Computed values

| Formula | Symmetry | System | Functional | Remark | Result | measured |
|---|---|---|---|---|---|---|
| rhombohedral FeNiTi₂O₆ | No. 146 | - | PBE | - | magnetic moment 0.60 μB per atom | - |
| SnSe₂ | - | free-standing 2D crystal, uniaxial strain ε_yy = +2.4%, y in-plane and ⊥ shortest lattice vector | PBE | - | average nearest-neighbor distance 2.743 Å; vertical distance between the top and bottom atoms 3.169 Å; distance from selenium to the closest atom in its first coordination shell 2.743 Å; maximum distance from Se to its first-shell neighbors 2.782 Å; lateral strain ε_lat (in-plane) -0.519 % | - |
| beta-GaN | - | - | PBEsol+D3 | - | mean atomic volume 11.7 A^3/atom | GaN (P63mc): volume = 11.52 Å³/atom (diffraction) |
| rhombohedral ScNbC₂ | No. 166 | - | PET-OMat-S (machine-learned potential) | - | polycrystalline shear modulus in the Voigt-Reuss-Hill approximation 161.0 GPa; aggregate Young's modulus Y (VRH) 388.4 GPa; C11 440.8 GPa; C12 108.0 GPa; C13 120.7 GPa; C33 404.4 GPa | - |
| galena (PbS) | Fm-3m | - | PET-OMAD-S (machine-learned potential) | - | longitudinal sound velocity v_l (polycrystalline) 3.351 km/s; aggregate shear-wave velocity V_S 1.805 km/s; Debye characteristic temperature from elastic data 203.2 K | longitudinal speed of sound = 3.65 km/s (from the elastic moduli and density), transverse speed of sound = 1.91 km/s (NaCl type), Debye temperature = 229 K (from elastic constants) |
| tetragonal LaBiAl₂O₆ | No. 121 | 1.5 GPa | LDA (VWN) | - | calculated E_g (direct) 2.554 eV | - |
| orthorhombic Pd₂As | No. 36 | - | SevenNet-0 (machine-learned potential) | doubtful: it relaxed to a cell whose proportions differ from the given one's by over 8% | mean atomic volume 16.1 A^3/atom | volume = 14.98 Å³/atom (diffraction) |
| cubic Ba₂SbTaO₆ | No. 225 | 10 GPa | LDA | - | cell length a 8.245 Å; ρ_calc 7.980 g/cm^3; average nearest-neighbor distance 2.161 Å; distance from tantalum to the closest atom in its first coordination shell 1.942 Å; maximum distance from Ta to its first-shell neighbors 1.942 Å; relative change in volume ΔV/V_0 -5.570 % | - |
| tetragonal RuCuGa | No. 107 | using the RuCuAl cell parameters | PBEsol | - | calculated band-gap energy 0.00 eV | - |
| tetragonal ordered Sc₀.₄In₀.₂Al₀.₄N | No. 139 | - | r2SCAN | doubtful | orientationally averaged effective hole mass (harmonic average) 0.383 m₀ | - |
| BaSrRuTiO6 | P4/nmm | - | PBE | - | ΔE_f -2.44 eV per atom | - |
| tetragonal InLiO | No. 93 | 2 GPa | PBE | - | cell length a 6.350 Å; lattice constant c 4.948 Å; ρ_calc 4.586 g/cm^3; average nearest-neighbor distance 1.954 Å; distance from indium to the closest atom in its first coordination shell 2.274 Å; maximum distance from In to its first-shell neighbors 2.274 Å | - |
| SnSi7C8 | P3m1 | - | MACE-MPA-0 (machine-learned potential) | - | mean atomic volume 11.2 A^3/atom | - |
| rhombohedral Si₃C | No. 160 | - | GFN1-xTB (tight binding) | doubtful: it relaxed to a cell whose proportions differ from the given one's by over 8% | electronic density of states near the Fermi level (within about 0.2 eV) 0.105 states/eV per atom | - |
| tetragonal LaMnMg₂ | No. 123 | - | PBEsol | - | mean atomic volume 22.6 A^3/atom | - |
| CrTi2VC4 | C2/m | +0.8% biaxial strain in the (100) plane | GFN1-xTB (tight binding) | - | E(ε) − E(0) 2.082 meV atom⁻¹; mean biaxial stress (tension positive) 3.209 GPa | - |